First-principles data

cubic CrRh3 in Pm-3m, tetrahedral spin order; LDA; net spin moment: 0.00 μB per atom
M-type lutetium orthotantalate in C2/c, under biaxial strain of +0.5% in the (001) plane; HSE06; average volume per atom: 12.0 Å^3/atom; vs experiment: unstrained LuTaO4 (P2/c): volume 11.92 Å³/atom (diffraction)
Mo2Ru3 in P3m1; PBEsol; heat of formation: 0.08 eV per atom
monoclinic C14H8O2 in P2_1/c; rVV10; theoretical minimum direct energy gap: 1.930 eV
orthorhombic BiLi9Sb2 in Immm, under biaxial strain of -1.5% in the (001) plane; DD-r2SCANH (remark: doubtful: the step to a band edge, which was taken from another method's bands, may not hold here); theoretical VBM–CBM gap: 1.41 eV
monoclinic Br4I2K2Te in C2/m, under biaxial strain of -3% in the (010) plane; HSE06; effective mass of electrons: 0.56 mₑ
monoclinic Cd4Mg3S2Te6Zn in Cm, under +3% shear between [010] and [100]; vdW-DF-C09; harmonic mean of the directional hole effective masses: 0.310 mₑ
hexagonal ordered Si0.5Sn0.5 in P6_3mc, under biaxial strain of +3% in the (0001) plane; PBEsol; average volume per atom: 28.2 Å^3/atom
orthorhombic B4NbTi2 in Immm; TPSS; theoretical VBM–CBM gap: 0.00 eV
monoclinic FeNi2 in P2/m, under +5.4% shear between [010] and [001]; PBEsol; net spin moment: 1.28 μB per atom; vs experiment: unstrained FeNi2 (alloy, Fm-3m): saturation moment per atom 1.444 μB (2 K, SQUID)
rhombohedral Cd4S4SeZn in R3m; r2SCAN+rVV10; theoretical VBM–CBM gap: 1.49 eV
rhombohedral ordered HgS0.5Se0.5 in R3m, R3m-type order, 38% pairs of dissimilar atoms; PBEsol+D3 (remark: doubtful: it includes the strain energy of another functional's geometry); relative energy taking the R3m atomic ordering with 25% unlike-species pairs as zero: 0.014 meV per atom
trigonal N3NbTaV in P3m1; PBEsol; density of states N(E) averaged over approximately EF ± 0.2 eV: 0.594 states/eV per atom
PdTe2 in P-3m1, -3% biaxial strain in the (10-10) plane; PET-OMat-S (machine-learned potential); E_strained − E_unstrained: 13.03 meV per atom; mean in-plane stress (negative in compression): -2.635 GPa
C7H5N3O6 in P-1; r²SCAN (remark: doubtful: it includes the strain energy of another functional's geometry); heat of formation: -0.11 eV per atom
K2Sc2As2O in I4/mmm; LDA; density of states N(E) averaged over approximately EF ± 0.2 eV: 0.169 states/eV per atom